DFT results

1. Cs4I3Br (Im-3m): AM05 calculated energy gap 3.97 eV
2. monoclinic Be₃Te₂S (Cc): GLLB-SC calculated energy gap 3.14 eV
3. GaAl5As6 (Pmm2): HSE06@PBE calculated energy gap 2.13 eV
4. Bi₂GaIn, slab model of the (001) surface, thickness of about 15 Å, with substitution of the outermost Bi by As: DFT (LDA) calculated energy gap 0.00 eV
5. cubic SrTiO3 (Pm-3m): GW (G₀W₀@PBE) calculated energy gap 3.49 eV; vs measured: band gap = 3.3 eV (perovskite)
6. rhombohedral ZnHgS₂(112̄0) slab (R3m), film thickness 8.1 Å: HSE06@PBE calculated energy gap 2.26 eV
7. monoclinic Ni₂PdPtSiGe₃ (Pm): DFT (LDA) calculated energy gap 0.00 eV
8. wurtzite HgSe(112̄0) slab, film thickness 4.3 Å: DFT-PBE calculated energy gap 1.41 eV; vs measured: bulk HgSe (F-43m): band gap = 0.0 eV (zero-gap material)
9. rhombohedral GaInSSe (R3m), 2D slab, 3-layer: HSE06@PBE calculated energy gap 1.57 eV
10. orthorhombic Ni₄CoY (Cmmm): revPBE calculated energy gap 0.00 eV
11. tetragonal BaHCl (P4/nmm): revTPSS calculated energy gap 3.48 eV
12. trigonal GaInP₂ (P3m1): HSE06@PBE calculated energy gap 1.44 eV; vs measured: GaInP2 (phase not stated): band gap = 1.86 eV (lattice-matched to GaAs; varies with ordering)